Calculated properties

Al3Cu2 (No. 164), Hg(Al) (11-fold site), (0001)-oriented, in-plane biaxial strain of +1.6%, 1 of 27 sites doped
functional: DFT-r2SCAN
remark: doubtful
substitutional energy: 0.42 eV

Zr3Co2Ni2Si5 (Pmm2)
functional: PBE+rVV10L
remark: doubtful: the average over energy may be far from the value at the Fermi level itself, and can even change the other way
electronic density of states near the Fermi level (within about 0.4 eV): 0.391 states/eV per atom

2H-tin disulfide, sheet, 5L
functional: HSE06@PBE
valence band maximum below the vacuum level: 7.15 eV
lab value: SnS2 (P-3m1): ionisation energy 6.54 eV

Ge4H, sheet, F substituted for the outermost H atoms
functional: DFT-PBE
electron work function: 6.99 eV

InAg (No. 187)
functional: DFT-r2SCAN
electronic density of states near the Fermi level (within about 0.2 eV): 0.290 states/eV per atom
mean Fermi velocity ⟨vF⟩: 11.60 10⁵ m/s

MoWC(010) slab (No. 33), 9.1 Å thick film
functional: DFT-r2SCAN
remark: doubtful: it includes the strain energy of another functional's geometry
surface energy σ: 3.11 J/m²

baddeleyite-type hafnium oxide(010) slab, 5.2 Å thick film
functional: DFT-PBEsol
valence band maximum below the vacuum level: 3.87 eV

ScAgS2 (No. 160), neutral V(Sc), 28-atom simulation cell
functional: DFT-PBE
remark: doubtful
net spin magnetisation per cell: 0.454 Bohr magnetons
maximum local spin moment: 0.030 Bohr magnetons

Cs2PtC2 (P-3m1)
functional: HSE06@PBE
computed band gap: 1.97 eV

WMo2VS3O5 (Cm)
functional: PBE+D3(BJ)
ρ_calc: 6.053 g/cm3
mean distance to the closest neighbouring atom: 2.093 angstrom
a-axis length: 22.71 angstrom
b-axis lattice constant: 2.928 angstrom
cell parameter along the c axis: 5.024 angstrom
conventional unit cell angle β: 98.03 degrees

Co2YLaO6 (No. 155)
functional: CHGNet 0.3.0 (machine-learned potential)
volume: 11.4 Å³ per atom

Nb2KRbO6 (No. 38), N(O) (site 4 of 4), x_N = 16.7%
functional: DFT-PBE
remark: doubtful
computed largest gap near EF: 0.464 eV

ZnCdO2 (No. 156), Fe(Zn) (site 2 of 3), 1 of 9 replaced
functional: DFT-PBE
remark: doubtful: the moment doesn't fit the electron count, so bands are partly filled on this k-mesh
net spin magnetisation per cell: 4.875 Bohr magnetons
maximum local spin moment: 3.519 Bohr magnetons

Ta3CN2 (No. 155), Mo(Ta), 1 of 12 replaced
functional: r2SCAN+SOC
electronic density of states near the Fermi level (within about 0.4 eV): 0.381 states/eV per atom

CaNiPI (R3m), sheet, 2 layers
functional: DFT-PBE
net magnetization: 0.10 μB per atom

VNaO2 (No. 12), neutral Vac(Na), biaxially strained by +1.5% in the (001) plane ({0001} in hexagonal notation), cell of 36 atoms
functional: DFT-PBEsol
remark: not the ground state
average displacement of first-nearest-neighbor atoms away from the defect site: 0.069 angstrom
largest displacement of a host atom: 0.131 angstrom

CaSrSi (No. 62)
functional: DFT-PBEsol
a-axis length: 7.979 angstrom
b-axis lattice constant: 4.891 angstrom
cell parameter along the c axis: 9.016 angstrom
ρ_calc: 2.941 g/cm3
mean distance to the closest neighbouring atom: 3.085 angstrom
minimum interatomic distance: 3.008 angstrom
lab value: a = 8.108, b = 4.944, c = 9.17 Å (diffraction, on the paper's own axes)

HfTiC2 (P4/mmm)
functional: DFT-PBEsol
enthalpy of formation: -0.88 eV atom⁻¹

GeSiO4 (Cmmm), (010) surface, 9.2 Å film
functional: WC
remark: doubtful: it includes the strain energy of another functional's geometry
surface energy σ: 1.24 J/m²

NbTaTiC3 (No. 156), neutral Ti(Nb), 24-site supercell, all Δμ = 0 relative to the elemental phases
functional: DFT-PBE
defect formation energy: -0.66 eV

SnSSe (No. 8), sheet, 2L
functional: PBE+D3(BJ)
mean distance to the closest neighbouring atom: 2.637 angstrom
thickness t measured between outermost atomic centres: 9.198 angstrom
average layer-to-layer distance: 5.948 angstrom

rutile germanium dioxide
functional: HSE06@PBE
computed smallest valence-to-conduction band gap at the same k-point: 3.760 eV
lab value: band gap 4.68 eV (rutile, 10 K, optical absorption)

GaInP2(11-20) slab (No. 156), 4.0 Å thick film
functional: DFT-HSE06
computed band gap: 2.67 eV
lab value: bulk Ga0.5In0.5P (alloy, F-43m): band gap 1.9 eV (298 K, direct, random alloy (disordered Ga/In))

Ge5Si3 (No. 25), As(Ge) (next to 4 Ge), 1 of 20 replaced
functional: PET-OMat-S (machine-learned potential)
substitutional energy: 0.22 eV

LaCsNF (No. 160)
functional: RPBE
remark: doubtful
harmonic average of the effective mass of holes over crystal directions: 2.814 m_e

Al2CuAg(110) slab (No. 99), 7.9 Å thick film
functional: SCAN
electron work function: 4.42 eV

ZrHfN2 (No. 123)
functional: PET-OMat-S (machine-learned potential)
bulk modulus K: 247 GPa

RuMoSr2Ba2O8 (No. 38)
functional: DFT-PBE
volume: 14.9 Å³ per atom

MoWTa2S8 (No. 8)
functional: PBE+D3(BJ)
average distance d_avg from W to the 6 nearest atoms: 2.416 angstrom
average distance d_avg from Ta to the 6 nearest atoms: 2.447 angstrom

Ge2SeS (Pmc21), sheet, 3 layers
functional: DFT (LDA)
remark: doubtful
valence band maximum below the vacuum level: 4.69 eV
lab value: Ge2SeS (alloy, Pnma): ionisation energy 5.6 eV (XPS)

Al2Ga2GeO8(001) slab (No. 12), 7.6 Å thick film
functional: r2SCAN+D3(BJ)
remark: doubtful: it includes the strain energy of another functional's geometry
surface energy σ: 1.65 J/m²

Cd3SeTe2 (Imm2), (010) surface, 13.8 Å film
functional: DFT-PBE
computed smallest valence-to-conduction band gap at the same k-point: 1.065 eV